Simulation summary

Calculations on In$_{3}$N$_{2}$Sb (space group P31m) (-1% uniaxial strain along [0001]) with DFT (r2SCAN) yield an atomic volume of 21 A^3/atom.

Calculations on AuCuBi2O2S2 (space group P-4m2) (on the lattice of AgCuBi2O2S2) with HSE06+D3(BJ) yield a calculated VBM–CBM gap of 1.1 eV.

With hybrid DFT (HSE06), we obtain for PbCd$_{2}$STe$_{2}$ (space group Imm2) a calculated minimum direct band gap of 1.908 eV.

With DFT (r2SCAN), we obtain for Zn₆SSeTe₄ (space group P3m1) a calculated VBM–CBM gap of 1.0 eV.

With PET-OMat-S (machine-learned potential), we obtain for In$_{2}$B$_{2}$Al$_{3}$As$_{7}$ (space group R3m) an atomic volume of 22 A^3/atom.

With DFT (r2SCAN), we obtain for CuMnO2 (space group P-1) a directional harmonic mean hole mass ⟨1/m$_{h}$*⟩⁻¹ of 2.151 m₀ and a maximum site-projected spin moment of 3.700 Bohr magnetons. Experiment gives CuMnO2 (P-1) an ordered moment of 3.03 μB (triclinic low-temperature crednerite (C-1 setting), for Mn, 4 K, neutron powder diffraction).

Calculations on Ti$_{6}$NbAl$_{5}$ (space group P2/m) (at 8 GPa) with DFT (r2SCAN) yield an atomic volume of 15 A^3/atom.

With DFT (PBEsol), we obtain for Ni$_{2}$AgSb (space group P4/mmm) a bulk modulus B of 152 GPa.

Calculations on CoTiCl6 (space group R-3) with DFT (PBEsol) yield a formation energy of -1.2 eV/atom.

With HSE06+D3(BJ), we obtain for YHCl$_{2}$ (space group P6$_{3}$/mmc) (+0.5% uniaxial strain along [1-100]) a calculated VBM–CBM gap of 5.3 eV.

Calculations on Re3VS6Se2 (space group P3m1) with HSEsol yield a calculated VBM–CBM gap of 0.0 eV.

Calculations on GePb$_{8}$C$_{3}$ (space group P3m1) (+1% biaxial strain in the (0001) plane, other dimensions held) with r2SCAN+rVV10 yield a calculated VBM–CBM gap of 0.0 eV.

With PBEsol+SOC, we obtain for U$_{2}$Pd$_{2}$Sn (space group P4/mbm) a net magnetization of 0.7 μB/atom.

With DFT (r2SCAN), we obtain for Mg$_{4}$Sn$_{3}$ (space group Immm) a DOS within ~0.2 eV of E$_{F}$ of 0.371 states/eV per atom.

Calculations on PtIn$_{3}$ (space group I4/mmm) with DFT (r2SCAN) (remark: doubtful: the cell is unstable against strain in DFT) yield an elastic stiffness c11 of 82.39 GPa, an elastic stiffness c12 of 94.52 GPa, an elastic stiffness c13 of 67.92 GPa, an elastic stiffness c33 of 117.0 GPa and an elastic stiffness c44 of -23.21 GPa.

With DFT (r2SCAN), we obtain for LuC$_{2}$ (space group C2/c) a DOS within ~0.2 eV of E$_{F}$ of 0.249 states/eV per atom, an isotropic shear modulus μ (Hill approximation) of 49.16 GPa, a Young's modulus (Voigt–Reuss–Hill average) of 128.4 GPa, a Poisson's ratio (Voigt–Reuss–Hill average) of 0.306, a longitudinal wave speed c$_{L}$ in a polycrystal of 4.536 km s⁻¹ and a speed of sound (shear waves, polycrystal) of 2.398 km s⁻¹.